Simulation summary

Compound, Symmetry, observed, Theory, Formation energy from the elements [eV/atom]
AlTiSe3, C2/m, -, r2SCAN+rVV10, -1.12
orthorhombic Ca2Gd2O5, "Cmcm, No. 63", -, r2SCAN meta-GGA, -3.44
L12 Fe3Al, Pm-3m, "Fe3Al (Fm-3m): formation enthalpy -78 kJ/mol, or -0.202 eV/atom (assessed experimental data)", revTPSS, -0.18
Co6InN3, P-4m2, -, r2SCAN meta-GGA, 0.34